## ordered Hg$_{0.5}$Cd$_{0.5}$BeTe$_2$ [I$\bar{4}$2m]
r²SCAN results
volumetric mass density: 6.13 g/cm3
energy relative to competing phases: 58 meV per atom
cohesive energy (E$_{coh}$): 2.64 eV atom⁻¹

## monoclinic InGaO3 [C2/m]
r²SCAN results
average volume per atom: 12.3 A^3/atom
experiment: InGaO3 (P63/mmc): volume = 11.42 Å³/atom (diffraction)

## Mg$_2$ZnSe$_2$S [Cmc2$_1$]
HSE06 results
calculated smallest direct band-gap energy E$_g$,dir: 3.50 eV
calculated fundamental gap including spin–orbit effects: 3.41 eV
volumetric mass density: 3.50 g/cm3
energy relative to competing phases: 26 meV per atom

## CrMoN$_4$ [P$\bar{6}$m2]
r²SCAN results
net magnetic moment μ: 0.00 μB per atom

## Pb$_3$Ta$_4$O$_{13}$ [R3m]
r²SCAN results
average volume per atom: 14.8 A^3/atom

## V$_2$O$_5$ [Cc]
r2SCAN+rVV10 results
shear modulus: 31 GPa
modulus of elasticity: 74 GPa

## Bi3TiO7 [C2221]
r2SCAN, for the best-conducting or the mean polarisation results
remark: above a zero of ε1 at 1.07 eV that is too damped to count
ħω_p of the lowest plasmon (most conductive polarisation or polarisation average): 10.78 eV

## Y$_3$Pd$_8$Sb$_4$ [Fm$\bar{3}$m]
r2SCAN, from the Fermi surface results
average Drude plasma frequency: 2.42 eV

## ordered W$_{0.5}$Mo$_{0.5}$S$_2$ [P$\bar{6}$m2], temperature: 300
r2SCAN+rVV10 results
c-axis phonon thermal conductivity κ$_{ph}$ at T = 300 K (Boltzmann transport equation, r²SCAN meta-GGA): 1.60 W m-1 K-1
isotope effect P = κ$_{pure}$/κ$_{nat}$ − 1 on the lattice thermal conductivity at 300 K in vdW-corrected r2SCAN: 24.4 %

## chalcopyrite LiInTe2 [I-42d]
HSE06 results
calculated smallest direct band-gap energy E$_g$,dir: 2.32 eV
experiment: band gap = 1.46 eV (chalcopyrite)

## CaGa$_6$As$_6$ [R$\bar{3}$m]
r²SCAN results
volumetric mass density: 5.06 g/cm3
cohesive energy (E$_{coh}$): 3.33 eV atom⁻¹

## Pb2SiAs [P-3m1]
optB86b-vdW results
average volume per atom: 27.2 A^3/atom